Simulation summary

## Hg2Ta2O7 (Imma)
HSE06 results
theoretical band gap: 2.0 eV
experiment: Hg2Ta2O7 (Fd-3m): band gap 1.8 eV (n-type electrode)

## SrAl2O4 (P21)
HSE06 results
theoretical least direct gap: 6.04 eV
experiment: optical gap 6.5 eV (onset of fundamental absorption in VUV spectra)

## 1T-VSe2
r2SCAN+rVV10 results
formation energy: -0.8 eV per atom

## KIn3Ta3WO12 (No. 8)
r2SCAN results
volume: 15 Å³ per atom

## Nb8Co7Ge8 (No. 216)
a learned potential, on a structure that the potential relaxed and DFT didn't results
volume by a learned potential, on a structure that it relaxed and DFT didn't: 15.45 Å³ per atom
formation energy by a learned potential, on a structure that it relaxed and DFT didn't: -0.423 eV per atom
energy above rivals by a learned potential, on a structure that it relaxed and DFT didn't: 83 meV per atom

## Hf2ZrTa2Fe2Os5Ir3Al5 (No. 5), (100) face, non-spin-polarized
r2SCAN results
remark: may be polar
surface energy: 3.1 J/m²

## KAsTe (No. 166)
HSE06 results
theoretical band gap: 1.5 eV

## Ni(BF4)F (No. 15)
r2SCAN+U results
magnetic moment: 0.0 μB per atom

## Mg2SI2 (No. 165)
HSE06 results
theoretical least direct gap: 3.63 eV

## NaSr6O6(O2) (No. 11)
PBEsol results
mean surface energy of the equilibrium shape: 0.26 J/m²
share of the equilibrium shape on its main form of face: 64 %
flatness of the equilibrium shape: 3.63
elongation of the equilibrium shape: 1
sphericity of the equilibrium shape: 0.66
formation energy of a 5 nm particle: -2.342 eV per atom

## Na2O2 (No. 189), (11-20) face
PBEsol results
surface energy: 0.6 J/m²

## Mg2CdP2 (No. 122)
HSE06 with spin-orbit coupling results
excess of the least direct gap over the band gap by HSE06 with spin-orbit coupling: 0.00 eV
narrowing of HSE06's band gap by spin-orbit coupling: 0.00 eV

## YPt2Ga (P63/mmc)
r2SCAN results
formation energy: -1.1 eV per atom

## GeSi8C9 (No. 156), compare: mixture
PBEsol against the same mixture relaxed again results
energy in PBEsol above the mixture of its competing phases: 49 meV per atom

## In2Se3 (Cmc21)
r2SCAN+rVV10 results
volume: 27 Å³ per atom
experiment: In2Se3 (R-3m): volume 27.85 Å³/atom (diffraction)

## GaAl3O6 (No. 8)
HSE06 results
theoretical band gap: 5.7 eV
experiment: GaAl3O6 (alloy, R-3c): band gap 7.88 eV (film, XPS energy-loss onset)

## rammelsbergite (NiAs2) (No. 58), (101) face, non-spin-polarized
r2SCAN results
surface energy: 0.7 J/m²

## MnAs2O6 (No. 162), (0001) face
r2SCAN+U results
surface energy: 1.0 J/m²

## TiPdPt2 (P4/mmm)
r2SCAN results
bulk modulus: 239 GPa

## Nb3Ag (No. 129)
r2SCAN results
density: 8.96 g/cm³
energy above competing phases: 54 meV/atom
cohesive energy: 5.49 eV/atom
states at Fermi level: 0.94 per eV per atom

## TiTaAuN (No. 186), (0001) face
r2SCAN results
remark: on the Ta side of (0001), with the saddle 0.39 eV below the gas
barrier to splitting gaseous H2O in r2SCAN: 0.00 eV

## Mn3Rh2AuHg2 (No. 25)
r2SCAN results
formation energy: -0.3 eV per atom

## CuZn2GaTe4 (No. 31), (210) face
r2SCAN results
surface energy: 0.3 J/m²

## Mg2Si2AsP3 (C2)
HSE06 results
formation energy: -0.5 eV per atom